## Ga5AlN6 in Cmmm, orthorhombic, (001) biaxial strain, ε = +1%
PBEsol results
average volume per atom: 9 Å3/atom

## SrTiO3 in R-3c, rhombohedral
r2SCAN results
average volume per atom: 12 Å3/atom
measured: SrTiO3 (Pm-3m): volume = 11.85 Å³/atom (diffraction)